Computed values

KAsTe2 [P4/mbm] by r²SCAN -> a 8.353 Å, unit cell dimension c 3.844 Å, theoretical density 4.572 g/cm^3, avg. NN distance rNN 2.984 Å
LuO₄Ta [P4̄m2, tetragonal] by r²SCAN (remark: doubtful) -> electron effective mass 0.73 m_e
Ag₃AuCu₂Sn₂ [Pm, monoclinic], ε_biax = +3% in the (010) plane, all other strains zero by PW91 -> mean density of states in a window of roughly ±0.2 eV centred on EF 0.287 states/eV per atom, average in-plane stress (tensile positive) 4.714 GPa
SbTe [P6₃/mmc, hexagonal], input structure: wurtzite (B4) by r²SCAN (remark: doubtful: it includes the strain energy of another functional's geometry) -> structural energy difference relative to the P3̄m1 form 348.3 meV per atom
CF₃RbSe [P2₁/c, monoclinic] by HSE -> computed E_gap 4.86 eV
CrSb [P6₃/mmc, hexagonal], at the lattice parameters of TiSb by GGA-PBEsol -> lowest optical phonon frequency at Γ (imaginary shown as negative) 117.7 cm^-1
C₅Si₃Ti₂ [R3m, rhombohedral], under uniaxial strain of -0.8% in the [11̄00] direction by SevenNet-l3i5+D3(BJ) (machine-learned potential) -> energy relative to the unstrained structure 0.511 meV per atom, uniaxial stress (tension positive) -1.815 GPa
CaMgSeTe [R3m, rhombohedral] by revPBE+D3(BJ) -> ΔEf -1.53 eV/atom
Ge₃O₈Si [C2/m, monoclinic], under uniaxial strain of +1% in the [001] direction by PET-OMAD-S (machine-learned potential) -> V/N 9.0 Å³ per atom
cuprite Cu₂O, (001) plane strained biaxially by +1.5% by GGA-PBE -> V/N 13.6 Å³ per atom; vs measured: unstrained Cu2O (Pn-3m): volume 12.97 Å³/atom (diffraction)
CGeSi₆ [Pm, monoclinic] by GGA-PBEsol -> distance from carbon to the closest atom in its first coordination shell 1.978 Å, d_max from C to its first coordination shell 2.120 Å
B₆Y [Pm3̄m, cubic] by PET-MAD-S 1.6 (machine-learned potential) -> GH 95.30 GPa, Hill Young's modulus EH 239.4 GPa, stiffness matrix element C11 441.6 GPa, stiffness matrix element C12 24.71 GPa, stiffness matrix element C44 52.94 GPa, νH 0.256; vs measured: Young's modulus 383 GPa
NbSe2, sheet, +1.2% uniaxial strain in its plane, at right angles to a shortest lattice vector by revPBE -> computed E_gap 0.00 eV
Br₃ClFeMg, two-dimensional structure by WC -> mean density of states in a window of roughly ±0.2 eV centred on EF 0.692 states/eV per atom, spin polarisation in the vicinity of the Fermi level -100 %, maximum site-projected spin moment 3.539 μB
Fe₆GeSi [P4/mmm, tetragonal], (001) plane strained biaxially by +1% by PW91 -> net magnetic moment μ 1.57 μ_B/atom
S₃Se₅Sn₃Zr [P3m1, trigonal] by r2SCAN+rVV10 -> electron effective mass 0.45 m_e